Computed values

Ba2AuCuP2 (P-6m2), at 6 GPa / r2SCAN / a: 4.211 Å / c-axis lattice parameter: 8.897 Å / crystallographic density Dx: 7.256 g/cm³ / mean distance to the closest neighbouring atom: 2.708 Å / average distance from the P site to its 3 nearest neighbors: 2.431 Å
LuVO3 (Pnma) / r2SCAN / a: 5.643 Å / cell length b: 7.481 Å / c-axis lattice parameter: 5.193 Å / crystallographic density Dx: 8.300 g/cm³ / mean distance to the closest neighbouring atom: 2.021 Å / minimum distance from Lu to its nearest neighbors: 2.183 Å [measured: a = 5.561 Å (quoted experimental value, on the paper's own axes)]
MgTiFe4 (F-43m), +1% uniaxial strain along [111] / PBEsol (remark: doubtful) / a: 6.685 Å / crystallographic density Dx: 6.573 g/cm³ / mean distance to the closest neighbouring atom: 2.489 Å / minimum distance from Mg to its nearest neighbors: 2.760 Å / longest Mg–neighbour distance in the first coordination sphere: 2.912 Å / strain averaged over the two transverse directions: -0.234 %
LiCaFe2F7 (Imma) / PBE+U / a: 7.346 Å / cell length b: 7.470 Å / c-axis lattice parameter: 10.42 Å
orthorhombic Y₄S₃O₄ (Amm2), external pressure of 4.5 GPa / HSE06 / a: 8.032 Å / cell length b: 3.723 Å / c-axis lattice parameter: 11.85 Å / crystallographic density Dx: 4.835 g/cm³ / mean distance to the closest neighbouring atom: 2.242 Å / minimum distance from Y to its nearest neighbors: 2.167 Å
monoclinic bismuth bromide (BiBr₃) (P2₁/c), uniaxial strain ε = -0.5% along [010] / rev-vdW-DF2 / a: 6.849 Å / cell length b: 12.33 Å / c-axis lattice parameter: 7.163 Å / crystallographic density Dx: 5.250 g/cm³ / mean distance to the closest neighbouring atom: 2.890 Å / minimum distance from Bi to its nearest neighbors: 2.888 Å
kesterite CZTSe (I4̄) / r2SCAN / a: 5.700 Å / c-axis lattice parameter: 11.39 Å / crystallographic density Dx: 5.630 g/cm³ / mean distance to the closest neighbouring atom: 2.441 Å / minimum distance from Zn to its nearest neighbors: 2.463 Å / longest Zn–neighbour distance in the first coordination sphere: 2.463 Å [measured: a = 5.702, c = 11.352 Å (powder), density 5.689 g/cm³ (tetragonal)]
Al5BNP3As2 (Pm), +2% biaxial strain in the (100) plane / HSE06 / a: 6.366 Å / cell length b: 3.736 Å / c-axis lattice parameter: 9.132 Å / crystallographic density Dx: 3.078 g/cm³ / mean distance to the closest neighbouring atom: 2.138 Å / minimum distance from N to its nearest neighbors: 1.566 Å
triclinic C₄H₅N₃O₂ (P1) / HSE06+D3 / a: 4.000 Å / cell length b: 5.689 Å / c-axis lattice parameter: 6.087 Å / crystallographic density Dx: 1.577 g/cm³ / mean distance to the closest neighbouring atom: 1.169 Å / minimum distance from C to its nearest neighbors: 1.079 Å [measured: a = 3.898, b = 5.723, c = 6.267 Å (single crystal, 104.8 K, single-crystal X-ray diffraction, on the paper's own axes)]
tetragonal LaMnNP (P4/nmm), ferromagnetic (001) planes stacked antiferromagnetically / PBEsol / a: 3.767 Å / c-axis lattice parameter: 8.175 Å / crystallographic density Dx: 6.837 g/cm³ / mean distance to the closest neighbouring atom: 2.049 Å
cubic trinickel tetraselenide (Ni₃Se₄) (Fd3̄m) / r2SCAN / a: 9.925 Å / crystallographic density Dx: 6.686 g/cm³ / mean distance to the closest neighbouring atom: 2.323 Å / minimum distance from Se to its nearest neighbors: 2.292 Å / longest Se–neighbour distance in the first coordination sphere: 2.401 Å [measured: a = 9.94 Å (trüstedite), density 6.65 g/cm³ (trüstedtite)]
triclinic C₈H₈N₁₈O₈ (P1̄) / HSE06+D3 / a: 7.619 Å / cell length b: 8.016 Å / c-axis lattice parameter: 7.877 Å / crystallographic density Dx: 1.841 g/cm³ / mean distance to the closest neighbouring atom: 1.191 Å / minimum distance from O to its nearest neighbors: 1.217 Å [measured: a = 7.539, b = 7.872, c = 7.974 Å (single crystal, 85 K, single-crystal X-ray diffraction, on the paper's own axes)]
hexagonal Hf₅AlC₂ (P6̄m2) / r2SCAN / a: 3.248 Å / c-axis lattice parameter: 15.00 Å / crystallographic density Dx: 11.44 g/cm³ / mean distance to the closest neighbouring atom: 2.468 Å
tetragonal CeCoSb₂ (P4/nmm), +1.6% (110) biaxial strain / PBEsol / a: 4.333 Å / c-axis lattice parameter: 9.511 Å / crystallographic density Dx: 8.234 g/cm³ / mean distance to the closest neighbouring atom: 2.808 Å / minimum distance from Co to its nearest neighbors: 2.552 Å / longest Co–neighbour distance in the first coordination sphere: 2.552 Å
tetragonal La₄BiS₇ (P4̄m2), external pressure of 4 GPa / r2SCAN / a: 4.052 Å / c-axis lattice parameter: 16.85 Å / crystallographic density Dx: 5.936 g/cm³ / mean distance to the closest neighbouring atom: 2.875 Å / minimum distance from Bi to its nearest neighbors: 2.865 Å / longest Bi–neighbour distance in the first coordination sphere: 2.865 Å
orthorhombic InGa₃P₂Sb₂ (Cmm2) / r2SCAN / a: 8.309 Å / cell length b: 8.362 Å / c-axis lattice parameter: 5.921 Å / crystallographic density Dx: 5.082 g/cm³ / mean distance to the closest neighbouring atom: 2.497 Å / minimum distance from Sb to its nearest neighbors: 2.614 Å